DFT results

Formula, Symmetry, System, lab value, Functional, Remark, Mean atomic volume [Å^3/atom]
Ag2MgS4Si, "I-42m, tetragonal", external pressure of 4 GPa, -, DFT (PBEsol), -, 20.0
CdCl2, "R-3m, rhombohedral", -, -, r²SCAN+D4, -, 25.1
InPt2Sc, "I-4m2, tetragonal", -, -, MACE-MPA-0 (machine-learned potential), -, 17.7
O4SeTe, "Pmc2_1, orthorhombic", -, O4SeTe (P1): volume 15.14 Å³/atom (diffraction), SCAN+rVV10, -, 14.3
SrZrPd2, P4/mmm, -, -, HSE06 hybrid DFT, -, 22.2
Mn2Sb2Sr, "P-3m1, trigonal", "(0001) biaxial strain, ε = +1%", -, DFT (PBEsol), not the ground state, 25.1
BaMn2P2, "P-3m1, trigonal", -, BaMn2P2 (I4/mmm): volume 21.29 Å³/atom (diffraction), DFT (PBEsol), -, 18.4
Ta2MoLi, P4/mmm, -, -, HSEsol, -, 15.7
Sc2GaP, Cmcm, -, -, PET-OMat-S (machine-learned potential), -, 19.6
ordered Sn0.75Si0.25O2, "Cmmm, orthorhombic", -, -, DFT-LDA, -, 10.7
Cl2HgI2Pb2, "Cm, monoclinic", -, -, DFT (PBEsol), -, 37.0
As4B4GaSb, "Imm2, orthorhombic", -, -, optPBE-vdW, -, 16.8
Ba2NRuZn, "P4/mmm, tetragonal", -, -, DFT (PBEsol), -, 24.1
SrCa3Ge4, Cm, -1% uniaxial strain along [100], -, HSE12s, -, 25.9
Ag2PbS2Se2Zr, "C2, monoclinic", -, -, DFT-LDA, -, 23.4
NbZr2, P6/mmm, -, -, r2SCAN meta-GGA, -, 21.0
Pt3Zn, "Fmmm, orthorhombic", -, Pt3Zn (Pm-3m): volume 14.75 Å³/atom (diffraction), r²SCAN+SOC, -, 14.9
AgBa2P, "R3m, rhombohedral", -, -, DFT (PBEsol), -, 36.5
AlCaGa3, "I4mm, tetragonal", -, -, r²SCAN+rVV10+SOC, -, 20.0
F2LaLu3N2Se2, "Cm, monoclinic", "(010) biaxial strain, ε = -0.5%", -, DFT (PBEsol), -, 18.3
Al2As3B, "P3m1, trigonal", -, -, MS2, -, 19.8
C6PbSi5, "P-4m2, tetragonal", -, -, r2SCAN meta-GGA, -, 11.4
HP-clinoenstatite MgO3Si, -, "(001) biaxial strain, ε = -0.75%", unstrained MgO3Si (Pbca): volume 10.39 Å³/atom (diffraction), AM05, -, 10.1
Li2O, "P4_2/mnm, tetragonal", relaxed from the Pnnm structure, Li2O (Fm-3m): volume 8.19 Å³/atom (diffraction), PET-OMat-S (machine-learned potential), -, 9.6
Ir2La2Ni, "Immm, orthorhombic", "(001) biaxial strain, ε = +4.5%", -, DFT (PBEsol), -, 21.4
LaTi2Pd2, Fmmm, -, -, r2SCAN meta-GGA, -, 20.8
CuMg4Pd, "I422, tetragonal", -, -, HSE06 hybrid DFT, -, 18.6
RbSc2Cl7, Cmmm, -3% biaxial strain in the (001) plane, -, DFT-LDA, -, 23.3
CuNiTaW, "Pmmm, orthorhombic", -, -, r2SCAN meta-GGA, -, 13.9
MgNb2Ni3, "P4/mmm, tetragonal", -, -, mBEEF, -, 13.7
MgHgMo2N4, P-3m1, -, -, r2SCAN meta-GGA, -, 11.7
BaHf2O6Pb, "Imm2, orthorhombic", -, -, DFT (PBEsol), -, 14.3